orthorhombic Mn2LuBSi (Cmcm, orthorhombic) / DFT-PBE / cell length a: 3.827 Å / unit-cell edge length b: 10.39 Å / lattice parameter c: 6.904 Å
rhombohedral ordered PbS0.75Se0.25 (R-3m, rhombohedral), (0001)-plane biaxial strain: -2% / DFT-PBEsol / cell length a: 4.121 Å / lattice parameter c: 42.09 Å / ρ_calc: 8.080 g/cc / avg. NN distance rNN: 2.946 Å / smallest first-neighbour distance of selenium: 3.015 Å / longest Se bond length in the first coordination shell: 3.015 Å
trigonal NbSi4C3Ge2 (P3m1, trigonal), under 9 GPa pressure / DFT-PBEsol / cell length a: 2.971 Å / lattice parameter c: 16.84 Å / ρ_calc: 4.985 g/cc / avg. NN distance rNN: 2.034 Å / smallest first-neighbour distance of carbon: 1.815 Å / longest C bond length in the first coordination shell: 1.896 Å
rhombohedral perovskite AlLaO3, (0001)-plane biaxial strain: -0.8% / DFT-PBE / cell length a: 5.368 Å / lattice parameter c: 13.23 Å / ρ_calc: 6.453 g/cc / avg. NN distance rNN: 2.027 Å / smallest first-neighbour distance of oxygen: 1.912 Å / longest O bond length in the first coordination shell: 1.912 Å [experimental value: unstrained AlLaO3 (pseudocubic perovskite, R-3c): a = 3.792 Å (single crystal, pseudocubic cell); unstrained AlLaO3 (rhombohedral perovskite, R-3c): density 6.51 g/cm³]
trigonal ordered Cd0.5Zn0.5Te (P3m1, trigonal) / DFT-PBEsol / cell length a: 4.410 Å / lattice parameter c: 14.61 Å / ρ_calc: 5.843 g/cc / avg. NN distance rNN: 2.687 Å / smallest first-neighbour distance of zinc: 2.627 Å / longest Zn bond length in the first coordination shell: 2.674 Å
BaSrZrRuO6 (Pmmm) / DFT-PBEsol / cell length a: 4.036 Å / unit-cell edge length b: 5.714 Å / lattice parameter c: 5.754 Å / ρ_calc: 6.422 g/cc / avg. NN distance rNN: 2.166 Å
hexagonal VN (P63mc, hexagonal), under 8 GPa pressure / DFT-PBE / cell length a: 2.959 Å / lattice parameter c: 5.458 Å / ρ_calc: 5.212 g/cc / avg. NN distance rNN: 1.848 Å / V-site bond length averaged over the 4 nearest neighbours: 1.904 Å [experimental value: VN (rocksalt, Fm-3m) at ambient pressure: density 6.04 g/cm³ (X-ray density)]
orthorhombic Ti2HfSr3O9 (Cmmm, orthorhombic), (001)-plane biaxial strain: -2% / DFT-PBEsol / cell length a: 5.484 Å / unit-cell edge length b: 16.46 Å / lattice parameter c: 4.028 Å / ρ_calc: 6.223 g/cc / avg. NN distance rNN: 2.080 Å / smallest first-neighbour distance of oxygen: 1.891 Å
tetragonal Ni8CoGdSi2 (I41/amd, tetragonal) / PBE+U / cell length a: 9.770 Å / lattice parameter c: 6.163 Å
C49 TiSi2 (Cmcm, orthorhombic), uniaxially strained by +2% along [010] / DFT-PBE / cell length a: 3.533 Å / unit-cell edge length b: 13.83 Å / lattice parameter c: 3.570 Å / ρ_calc: 3.963 g/cc / avg. NN distance rNN: 2.501 Å / smallest first-neighbour distance of titanium: 2.591 Å [experimental value: TiSi2 (Cmcm): a = 3.55, b = 13.49, c = 3.55 Å (film, X-ray diffraction, on the paper's own axes); unstrained TiSi2 (C49, Cmcm): density 3.85 g/cm³ (X-ray)]
rhombohedral BiSb (R3m, rhombohedral), (11-20)-plane biaxial strain: +3% / DFT-PBEsol / cell length a: 4.514 Å / lattice parameter c: 11.71 Å / ρ_calc: 8.169 g/cc / avg. NN distance rNN: 3.011 Å / smallest first-neighbour distance of antimony: 3.011 Å / longest Sb bond length in the first coordination shell: 3.563 Å [experimental value: unstrained BiSb (R-3m): density 8.392 g/cm³ (284.15 K, specific gravity of Bi-Sb alloy)]
trigonal MoCrN2 (P-3m1, trigonal), uniaxially strained by +0.75% along [1-100] / DFT-PBEsol / cell length a: 2.780 Å / lattice parameter c: 5.346 Å / ρ_calc: 8.205 g/cc / avg. NN distance rNN: 2.054 Å / smallest first-neighbour distance of nitrogen: 2.022 Å / longest N bond length in the first coordination shell: 2.152 Å
monoclinic Al2Ga4N3P3 (Cm, monoclinic) / DFT-PBEsol / cell length a: 12.97 Å / unit-cell edge length b: 3.507 Å / lattice parameter c: 8.322 Å / ρ_calc: 4.262 g/cc / avg. NN distance rNN: 2.063 Å / conventional unit cell angle β: 105.7 °
Ge2NI, 2D sheet / DFT-PBE / cell length a: 3.773 Å / unit-cell edge length b: 5.151 Å / avg. NN distance rNN: 2.191 Å / vertical distance between the top and bottom atoms: 7.101 Å
In2AlGaN4 (Cm), +0.5% biaxial strain in the (100) plane / DFT-PBEsol / cell length a: 12.22 Å / unit-cell edge length b: 3.342 Å / lattice parameter c: 5.836 Å / ρ_calc: 6.035 g/cc / avg. NN distance rNN: 1.979 Å / smallest first-neighbour distance of gallium: 1.967 Å
orthorhombic Ru2NbTi (Pmma, orthorhombic), (001)-plane biaxial strain: +1% / DFT-PBE / cell length a: 4.467 Å / unit-cell edge length b: 3.110 Å / lattice parameter c: 8.883 Å / ρ_calc: 9.228 g/cc / avg. NN distance rNN: 2.652 Å / smallest first-neighbour distance of ruthenium: 2.618 Å